First-principles data

formula  space group  system  observed  method  remark  result
PbAl2TiO6  R32  -  -  DFT-PBEsol  -  harmonic average of the effective mass of holes over crystal directions 1.569 mₑ
TiMoIr3Co3  P-4m2  +1% biaxial strain in the (001) plane  -  LAK  -  cell volume per atom 13.5 Å³ per atom
orthorhombic NbZrSi2O8  Amm2, No. 38  P = 1.5 GPa  -  DFT-PBE  doubtful  DOS near E_F (about ±0.4 eV) 0.318 states/eV per atom
Na4MnN2S  P4/mmm  at 6 GPa  -  rSCAN  -  DOS near E_F (about ±0.2 eV) 0.223 states/eV per atom
GaSb  P4/mmm  at 6 GPa  -  DFT-PBEsol  -  DOS near E_F (about ±0.2 eV) 0.450 states/eV per atom
IrNiGe  P63/mmc  -  -  DFT (LDA)  doubtful: it includes the strain energy of another functional's geometry  formation energy -0.20 eV per atom
orthorhombic Al3B5N8  Imm2, No. 44  -  -  DFT-PBEsol  doubtful: it includes the strain energy of another functional's geometry  formation energy -0.79 eV per atom
CuAl3  C2/m  -  -  DFT (LDA)  -  DOS near E_F (about ±0.2 eV) 0.347 states/eV per atom
cubic rubidium silicofluoride (Rb2SiF6)  Fm-3m, No. 225  -  highest zone-centre phonon = 732 cm⁻¹ (powder, infrared absorption in Nujol mull)  DFT-PBEsol  without LO-TO splitting  maximum zone-center phonon frequency (no LO-TO splitting) 714 1/cm
orthorhombic CsGaOSe  Pmm2, No. 25  -  -  DFT-PBE  -  DOS near E_F (about ±0.2 eV) 0.204 states/eV per atom; average v_F 3.379 10⁵ m/s
hexagonal MoHfS4 (molybdenum hafnium sulfide)  P-6m2, No. 187  -  -  optB88-vdW  doubtful: it includes the strain energy of another functional's geometry  formation energy -1.26 eV per atom
monoclinic ordered Sc0.6Al0.4N  C2/m, No. 12  ε_biax = +3% in the (100) plane, all other strains zero  -  DFT (r2SCAN)  -  harmonic average of the effective mass of holes over crystal directions 0.452 mₑ; strain energy 28.99 meV atom⁻¹; average in-plane normal stress (+ tensile, − compressive) 14.47 GPa
4H-strontium manganese trioxide  -  -  SrMnO3 (cubic, Pm-3m): ordered moment = 2.6 μB (for Mn, 77 K)  LAK  not the ground state  largest local magnetic moment (spin contribution) 2.824 μ_B
monoclinic intermetallic Nb2TiRe  P2/m, No. 10  ε_biax = +2.4% in the (001) plane, all other strains zero  -  DFT-PBEsol  -  DOS near E_F (about ±0.2 eV) 1.053 states/eV per atom; strain energy 25.75 meV atom⁻¹; average in-plane normal stress (+ tensile, − compressive) 10.01 GPa
tetragonal Rb4KNaAu2O2  P4/mmm, No. 123  -3% isotropic strain within the (001) plane  -  DFT-PBEsol  -  strain energy 8.676 meV atom⁻¹; average in-plane normal stress (+ tensile, − compressive) -1.589 GPa
NiSiC  F-43m  -  -  MACE-MPA-0 (machine-learned potential)  -  formation energy 0.70 eV per atom
trigonal Al3As2Sb  P3m1, No. 156  uniaxial strain ∥ [1-100]: +1.5%, transverse dimensions constant  -  DFT-PBEsol  -  mean nearest-neighbour distance 2.513 Å; distance from arsenic to the closest atom in its first coordination shell 2.477 Å; d_max from As to its first coordination shell 2.525 Å
rhombohedral AlInO3 (aluminum indium oxide)  R32, No. 155  -  -  DFT-PBEsol  -  calculated minimum vertical band gap 2.784 eV
tetragonal B5P2As2Sb  I-4m2, No. 119  -  -  PET-OMAD-S+D3(BJ) (machine-learned potential)  -  minimum optical phonon frequency ω_min at the Γ point (imaginary modes negative) 109.0 1/cm
trigonal ordered MoS1.5Se0.5  P3m1, No. 156  strained +3.6% in shear between [11-20] and [0001]  -  PET-OMAD-S+D3(BJ) (machine-learned potential)  -  strain energy 1.608 meV atom⁻¹; stress in shear 0.790 GPa
cubic ordered Mg0.75Zn0.25O  Pm-3m, No. 221  -1.6% isotropic strain within the (001) plane  -  DFT (LDA)  -  calculated minimum vertical band gap 3.572 eV
monoclinic In2GaAlS6 (indium gallium aluminum sulfide)  Cm, No. 8  -  -  PBE+D3  -  harmonic average of the effective mass of holes over crystal directions 1.226 mₑ
trigonal rubidium hexafluorostannate(IV) (Rb2SnF6)  P-3, No. 147  strained +5.4% in shear between [0001] and [1-100]  -  DFT-PBE  -  mean nearest-neighbour distance 2.217 Å; distance from rubidium to the closest atom in its first coordination shell 2.945 Å; d_max from Rb to its first coordination shell 3.289 Å
antifluorite Mg2Ge  Fm-3m  -  -  DFT (LDA)  -  cell volume per atom 21.1 Å³ per atom
tetragonal intermetallic FePdNi6  P4/mmm, No. 123  +3% isotropic strain within the (001) plane  -  EAM (force field)  -  cell volume per atom 11.7 Å³ per atom
trigonal Ga2AlN2P  P3m1, No. 156  -  -  DFT-PBEsol  -  lattice constant a 3.358 Å; cell length c 16.79 Å; ρ 4.565 g/cm^3; mean nearest-neighbour distance 2.004 Å
orthorhombic LiC (lithium carbide)  Immm, No. 71  -1% isotropic strain within the (001) plane  -  MACE-MPA-0 (machine-learned potential)  -  strain energy 1.098 meV atom⁻¹; average in-plane normal stress (+ tensile, − compressive) -1.522 GPa
GST-124 (GeSb2Te4)  -  freestanding sheet  -  DFT-PBE  -  CBM depth below vacuum 4.06 eV
2H-copper(I) gallium oxide  -  -  CuGaO2 (rhombohedral delafossite, R-3m): highest zone-centre phonon = 729 cm⁻¹ (Raman spectroscopy)  DFT-PBEsol  without LO-TO splitting  maximum zone-center phonon frequency (no LO-TO splitting) 749 1/cm
fluorite-type scandium(II) hydride  -  +3% isotropic strain within the (001) plane  -  DFT (r2SCAN)  without LO-TO splitting  maximum zone-center phonon frequency (no LO-TO splitting) 1206 1/cm
In2CTe  R3m  -  -  DFT-PBE  -  cell volume per atom 25.4 Å³ per atom
w-BN  P63mc  -  Debye temperature = 1400 K (wurtzite, 300 K)  DFT (LDA)  -  Θ_D (elastic) 1932 K